DFT results

formula; space group; system; experiment; functional; remark; result
Y2Pt3Cu; R-3m; using the Y2Ru3Cu cell parameters; -; PBEsol; -; bulk resistivity × MFP, c direction 10.07 10⁻¹⁶ Ω m²
La2AgIn3; P3m1; -; -; MS1; -; E_f -0.62 eV per atom
Ta3W2Nb; Cmm2; -; -; r2SCAN; -; calculated energy gap 0.00 eV
NiCu; P-6m2; -; -; PBEsol; -; V/N 10.8 Å^3/atom
MnCo2Sn4; R-3m; -; -; r2SCAN; -; lowest zone-center optical phonon frequency (negative if imaginary) 100.7 cm^-1
MgHg2BeZn2S6; Cm; -; -; PBEsol+D3(BJ); doubtful: it includes the strain energy of another functional's geometry; E_f -0.76 eV per atom
manganese diantimonide; I4/mcm; -; MnSb2 (Pnnm): ordered moment = 2.7 μB (for Mn, 4 K, powder neutron diffraction); r2SCAN; -; "electronic density of states near the Fermi level (within about 0.2 eV) 0.470 states/eV per atom; maximum atom-resolved spin moment 3.876 Bohr magnetons"
TiV2Co6Sn3; Immm; -; -; r²SCAN+rVV10; -; net magnetic moment μ 0.67 Bohr magnetons per atom
Zr2Rh2AsP; P-4m2; -; -; PET-MAD-S 1.6 (machine-learned potential); -; energy relative to the composition-weighted average of ZrRhAs and ZrRhP in their F-43m forms 4.728 meV/atom
manganese(II) antimonate; P-31m; -; saturation moment per atom = 0.5444 μB (powder, in a saturating field, 2.4 K, pulsed-field magnetisation up to 25 T); LDA; -; net magnetic moment μ 0.55 Bohr magnetons per atom
InGaPSb; R3m; -; -; PBEsol; -; V/N 27.0 Å^3/atom
Mg3Te2S; Cc; pressurized to 0.5 GPa; -; r²SCAN+D3(BJ)-ATM; -; calculated energy gap 2.99 eV
Zr4RhCu; Cmmm; -; -; rev-vdW-DF2; -; electronic density of states near the Fermi level (within about 0.2 eV) 0.574 states/eV per atom
Al3PSb2; P3m1; -; -; PET-OMAD-S (machine-learned potential); -; "direction-averaged lattice contribution to the thermal conductivity at 300 K 21.37 W/(m·K); in-plane (⊥ c) lattice thermal conductivity at 300 K 22.83 W/(m·K); lattice thermal conductivity κ_L along c at 300 K 18.46 W/(m·K); mean phonon thermal conductivity κ_ph at 300 K, excluding phonon-isotope scattering 21.63 W/(m·K)"
AlGaTe3; Cc; -; -; HSE06; -; calculated energy gap 1.21 eV
HgSbOSe; C2; -; -; PBEsol; -; lowest zone-center optical phonon frequency (negative if imaginary) 24.96 cm^-1
MgZnSe2; R-3m; -; -; r2SCAN; -; E_f -0.97 eV per atom
C2HgN2; I-42d; pressurized to 2 GPa; -; r²SCAN+rVV10; -; calculated energy gap 4.77 eV
indium(II) selenide; P-1; -; InSe (layered bulk crystal, polytype not specified, R3m): band gap = 1.35 eV (optical transmission); HSE06+D3(BJ); -; calculated energy gap 1.39 eV
Zr2Ti2PbP; I4mm; -; -; WC; doubtful: it includes the strain energy of another functional's geometry; E_f -0.70 eV per atom
ZrSn3S7Se; P3m1; -; -; r²SCAN+rVV10; -; E_f -0.89 eV per atom
InScGe2O7; C2; -; -; r²SCANh; -; calculated minimum direct energy gap 4.540 eV
Sn2GePb7; R3m; -; -; MACE-MPA-0 (machine-learned potential); -; bulk modulus B 29 GPa
Ca2SF2; P-3m1; +3% shear deformation between [0001] and [1-100]; -; r²SCAN+D4; -; total (electronic + ionic) dielectric constant 8.6
ZrAl; P4/mmm; -; -; r2SCAN; -; "ρλ perpendicular to the c-axis 8.708 10⁻¹⁶ Ω m²; bulk resistivity × MFP, c direction 13.76 10⁻¹⁶ Ω m²"
La2PdZnAs2O2; P-4m2; -0.8% [100] uniaxial strain; -; HSEsol+SOC; -; V/N 18.1 Å^3/atom
ScInN2; I4_1/amd; -; -; r2SCAN; -; effective mass of electrons 0.22 m0
Ca2BiSbO6; C2/m; -; -; PBEsol; -; "arithmetic mean of the Voigt and Reuss shear moduli 51.56 GPa; isotropic Young's modulus in the Voigt–Reuss–Hill (VRH) scheme 137.2 GPa; Voigt-Reuss-Hill Poisson ratio ν_VRH 0.331; speed of sound (longitudinal, polycrystalline) 5.796 km/s; transverse elastic wave velocity in the polycrystal 2.916 km/s"
MgCdO2; Pmmn; -; -; MACE-MPA-0 (machine-learned potential); without LO-TO splitting; ω_max(Γ) 483 cm^-1
NbPtS3Se; P3m1; -; -; r²SCAN+rVV10; -; V/N 20.0 Å^3/atom
La2ZnNiSb2; P-6m2; -; -; HSE06; doubtful: it includes the strain energy of another functional's geometry; E_f -0.94 eV per atom
BaAl2Te4; Cccm; -; BaAl2Te4 (P4/nbm): volume = 34.77 Å³/atom (diffraction); r2SCAN; -; V/N 36.2 Å^3/atom